Computed values

Crystal & Space group & Case & Method & Remark & Result & experiment \\
\hline
LiScSn2O6 & R3 & +2.4% uniaxial strain along [0001] & LDA & - & softest optical mode frequency at q = 0 (negative if unstable) 167.3 cm⁻¹ & - \\
Li2MnSnSe4 & I-4 & +1.5% biaxial strain in the (001) plane & SCAN & - & total magnetic moment per atom 0.00 μ_B/atom & - \\
hexagonal potassium antimonide & - & - & r2SCAN & without LO-TO splitting & highest phonon wavenumber at q = 0 (without LO–TO splitting) 135 cm⁻¹ & - \\
Nb8Ni3Ru & C2/m & -3% biaxial strain in the (001) plane & r2SCAN+SOC & - & DOS within ~0.4 eV of E$_{F}$ 0.949 states/eV per atom; strain-induced change in total energy 22.94 meV per atom; ⟨σ$_{∥}$⟩ (tension positive) -7.893 GPa & - \\
Hf$_{2}$TiSe$_{6}$ & R$\bar{3}$ & - & LDA & - & formation energy per atom -1.26 eV/atom & - \\
HfTa2 & P6/mmm & - & PET-OMat-S (machine-learned potential) & - & softest optical mode frequency at q = 0 (negative if unstable) -106.5 cm⁻¹ & - \\
GaAlTe$_{3}$ & R32 & - & r2SCAN & - & atomic volume 27.5 A^3/atom & - \\
Ba$_{2}$Pt$_{3}$ & P$\bar{3}$m1 & - & HSE06 & - & compression modulus 33 GPa & - \\
Cu3Au-type Ni$_{3}$Sn & - & - & PBEsol & doubtful & intrinsic resistivity at 300 K 33.1 μΩ-cm & Ni3Sn (P63/mmc): resistivity = 6.5 μΩ cm (single crystal, 300 K, resistivity with current along c) \\
TaW$_{4}$ & R$\bar{3}$m & +2% biaxial strain in the (11-20) plane & PET-OMAD-S (machine-learned potential) & without LO-TO splitting & highest phonon wavenumber at q = 0 (without LO–TO splitting) 189 cm⁻¹ & - \\
AgRhS$_{2}$ & R$\bar{3}$m & - & HSE06 & - & crystallographic density D$_{x}$ 5.900 g cm⁻³; average nearest-neighbour interatomic distance 2.365 Å; lattice parameter along the a axis 3.545 Å; cell length c 21.33 Å; mean bond length between the Ag site and its 2 nearest neighbours 2.378 Å & - \\
ordered Sn$_{0.5}$Ge$_{0.5}$S$_{0.25}$Se$_{0.75}$ & Pm & +3% biaxial strain in the (001) plane, other dimensions held & HSE06 & - & calculated minimum direct energy gap 1.611 eV & - \\